Task: estimate the DD-PBE0 result for Sc2ZnGeO6 (space group R3, No. 146) (applied [11-20]–[1-100] shear of +1.8%).
Answer: calculated band gap 5.84 eV

Task: estimate the HSE06 result for WO2Cl2 (space group Pmc21) (-1% biaxial strain in the (100) plane).
Answer: calculated band gap 2.99 eV
As measured, unstrained WO2Cl2 (Cc) has a band gap of 2.8 eV (UV-vis diffuse reflectance).